Computed values

Compound, Space group, System, Theory, Remark, Result, lab value
BiTaO4, I4_1/a, -, r2SCAN+D3(BJ)-ATM, -, lowest optical phonon at the zone centre (negative if imaginary) 58.82 cm⁻¹; mean electronic relative permittivity 5.481; long-wavelength refractive index (mean over directions) 2.341; birefringence (extraordinary less ordinary index) -0.097, -
NaCaLaBr6, P3, on the lattice of NaSrLaBr6, DD-RSH-CAM, -, computed smallest direct gap 6.324 eV, -
ScSbNi2O6, R3, -, PBEsol+SOC, not the ground state, "largest spin moment on one atom 1.547 μB; largest orbital moment on one atom, in size 0.133 μB", "ordered moment 1.72 μB (for Ni, 4 K, neutron powder diffraction)"
Cs2Ge2TeSeS4, P1, -, DFT-HSE06, -, computed band gap 2.52 eV, -
Sc3Ir2Ag, Cmmm, on the lattice of Sc3Ir2Cu, vdW-DF-cx, -, density of states within about 0.2 eV of the Fermi level 0.533 states/eV per atom, -
Au3Ag, Pmm2, at 1.5 GPa, EAM (force field), -, volume 16.7 Å³ per atom, -
MnPbAl2, I4/mmm, on the lattice of MnGaAl2, DFT-r2SCAN, -, net magnetic moment 0.69 μB per atom, -
Al4PAs2Sb, R3m, -, DFT-HSE06, -, formation energy -0.52 eV per atom, -
TaWGeSi3, P4mm, -, PET-OMAD-S (machine-learned potential), -, shear modulus (Hill average) 137.2 GPa; Young's modulus (Hill average) 330.9 GPa; elastic constant C11 310.1 GPa; elastic constant C12 132.2 GPa; elastic constant C13 101.4 GPa; elastic constant C33 406.0 GPa, -
Sc4N3, Pm-3m, -, SCAN+rVV10, -, density of states within about 0.2 eV of the Fermi level 0.496 states/eV per atom, -
Zr2CB, P4mm, -, DFT-r2SCAN, -, volume 13.9 Å³ per atom, -
Ag2GeTe2O, Cmc2_1, -, r2SCAN+rVV10, doubtful: the gap is so narrow that the bands may be inverted, hole mass (harmonic mean over directions) 0.555 m_e, -
TiNi2, Fd-3m, -, HSEsol, -, density of states within about 0.2 eV of the Fermi level 0.541 states/eV per atom; shear modulus (Hill average) 85.17 GPa; Young's modulus (Hill average) 226.2 GPa; elastic constant C11 342.2 GPa; elastic constant C12 157.8 GPa; elastic constant C44 80.76 GPa, -
Bi8Te9S3, Pm, -, r2SCAN+D3(BJ), -, volume 33.4 Å³ per atom, -
TaC, P-62m, -, TM, -, volume 12.0 Å³ per atom, TaC (Fm-3m): volume 11.04 Å³/atom (diffraction)
scheelite-type CaMoO4, I4_1/a, -, PET-OMAD-S (machine-learned potential), -, bulk modulus 81 GPa, "bulk modulus 81 GPa (powellite, single crystal, 298 K, adiabatic)"